Calculated properties

According to HSE06, the (11-20) surface of InAlSbBi (R3m) (9.2 Å film) has a valence band maximum below the vacuum level of 4.80 eV. According to HSE06, a substitutional N impurity at the C site (N$_{C}$) (site 3 of 5) in Ti$_{2}$Si$_{3}$C$_{5}$ (R3m) (6.67% N) has a calculated width of the largest electronic gap close to E$_{F}$ of 1.114 eV, a calculated HOMO-LUMO energy gap ΔE$_{HL}$ of 0.176 eV, a net spin magnetisation per cell of 1 μ_B and a highest spin moment of any atom of 0.171 μ_B. According to PBEsol, Co3Al (Pm-3m) has a magnetic moment per atom of 0.97 Bohr magnetons per atom. At the optB88-vdW level, WMo$_{3}$S$_{5}$Se$_{3}$ (Pm) shows a mean atomic volume of 19.5 Å³ per atom. According to PBEsol, K2AgSbCl6 (Fm-3m) has a hole conductivity effective mass (directional harmonic mean) of 0.348 m0 and a largest normal-mode wavenumber at the simulation cell's Brillouin-zone center of 281.2 cm^-1. At the PBEsol level, a neutral B vacancy (site 2 of 2) in TaAlB4 (Pmmm) (24-atom cell) shows a near-Fermi-level density of states (DOS, window half-width ≈ 0.4 eV) of 0.182 states/eV per atom. At the LDA level, the (001) surface of Ruddlesden-Popper Ba2PbO4 (I4/mmm) (6.6 Å film) shows a calculated energy band gap of 1.70 eV. When bulk Ba2PbO4 (tetragonal, I4/mmm) is measured, the band gap is 1.7 eV (powder). At the PET-OMat-S+D3(BJ) (machine-learned potential) level, a neutral vacancy on the Se sublattice (V$_{Se}$) (site 2 of 7) in ordered MoS$_{0.25}$Se$_{1.75}$ (Pm) (24-atom cell, from the pure elements) shows a defect formation enthalpy ΔH$_{f}$ of 3.25 eV.